DFT results

At the r²SCANh level, NaAsS2 [P2_1/c, No. 14] (with r2SCAN cell and atomic positions) shows a theoretical VBM–CBM gap of 2.04 eV. Measurements on it find a band gap of 2.23 eV. At the DFT-r2SCAN level, rock-salt cesium fluoride [Fm-3m, No. 225] (remark: of the electrons alone, at long wavelengths) shows a refraction index of 1.51 and a birefringence δ of 0.000. Experimentally, it has a refractive index of 1.506 (at 300 nm). According to B3LYP, tolbachite (copper(II) chloride) (remark: it relaxed far from the starting structure) has a formation energy from the elements of -0.74 eV atom⁻¹. When CuCl2 (C2/m) is measured, the formation enthalpy is -0.7604 eV/atom (298 K). At the r²SCAN+U+rVV10 level, CdI2-type manganese(II) iodide (remark: in its own antiferromagnetic order) shows a net magnetic moment μ of 0.00 μB per atom. According to DFT-HSE06, Ba2YbTaO6 [Fm-3m] has a spin moment per Yb atom of 0.98 μ_B. According to LAK, alpha′-gallium(III) sulfide [Cc, No. 9] has a lattice parameter a of 11.391 Å, a b of 6.516 Å, a lattice parameter c of 7.153 Å and a lattice parameter β of 121.25 deg. Measurements on it find a = 11.121, b = 6.409, c = 7.012 Å (powder, synchrotron X-ray diffraction, on the paper's own axes). At the DFT-r2SCAN level, L21 Ni2ZrAl shows a cohesive energy of 5.25 eV atom⁻¹. At the SCAN level, cubic Laves phase HfV2 shows a V/N of 16.3 A^3/atom. Measurements on it find a volume of 16.97 Å³/atom (diffraction). At the G0W0@HSE06 level, Rb2In2(Te4O10)(TeO3)2 [P-1, No. 2] (with r2SCAN cell and atomic positions) shows a theoretical direct band gap of 5.60 eV. According to DFT-PBE, Ni2Mo3O8 [P6_3mc, No. 186] has a theoretical VBM–CBM gap of 0.37 eV. When it is measured, the band gap is 1.7 eV (polar hexagonal A2Mo3O8 (kamiokite type), single crystal, optical transmittance). At the optB88-vdW level, Tl2Cd2(SO4)3 [P213] shows a formation energy from the elements of -1.42 eV atom⁻¹. According to DFT (LDA), 8H hexagonal perovskite LiBa4Ta3O12 has a V/N of 13.3 A^3/atom. In experiments on it, the volume is 13.91 Å³/atom (diffraction).